crystal; space group; system; theory; atomic volume [A^3/atom]; experiment
Li2Pt3B; No. 212; -; r2SCAN; 13.0; volume 12.84 Å³/atom (diffraction)
Ag2InAlTe4; I-4; -; r2SCAN+rVV10; 31.8; -
Bi6VO12; No. 148; -; r2SCAN; 14.7; -
Hf0.619Cr0.381Se2; No. 164; random-alloy phase; r2SCAN+rVV10; 23.3; -
Sr0.75Ba0.25WO4; No. 88; random-alloy phase; r2SCAN; 15.2; -
Pt0.85Mo0.15Se2; No. 164; random-alloy phase; r2SCAN+rVV10; 21.6; -
W2C; No. 58; -; r2SCAN; 12.4; -
Aurivillius-phase Bi2W2O9; No. 60; -; r2SCAN; 13.6; volume 13.41 Å³/atom (298 K, diffraction)
pyrochlore Lu2V2O7; -; -; r2SCAN+U; 11.0; -
Ge3Sb4O12; No. 220; -; r2SCAN; 15.5; -
YTa3N6; No. 11; -; r2SCAN; 11.3; -
Co0.5Mg0.5CrO4; No. 63; random-alloy phase; r2SCAN+U; 12.0; -
YbAu4; No. 87; -; r2SCAN; 19.1; volume 18.13 Å³/atom (diffraction)
Pb0.938Fe0.062S; No. 225; random-alloy phase; r2SCAN+rVV10; 25.9; -
AgInSe1.5S0.5; I-42d; random alloy; r2SCAN+rVV10; 26.7; -
MoSeTe; No. 194; random-alloy phase; r2SCAN+rVV10; 23.4; -
Mg4Pt15Sb; P4/mmm; -; r2SCAN; 15.4; -
columbite-type MgV2O6; Pbcn; -; r2SCAN; 10.1; MgV2O6 (C2/m): volume 11.28 Å³/atom (diffraction)
YbZn2As2; P-3m1; -; r2SCAN; 20.4; -
Ni0.5Cu0.5Nb2O6; Pbcn; random alloy; r2SCAN+U; 11.2; -
BaS6; No. 61; -; r2SCAN+rVV10; 25.1; -
V0.25Nb1.75O5; C2/c; random alloy; r2SCAN; 11.9; -
CaZr0.25Rh0.75O3; Pnma; random alloy; r2SCAN; 11.7; -
Cr0.25Mn0.75B4; No. 58; random-alloy phase; r2SCAN; 7.2; -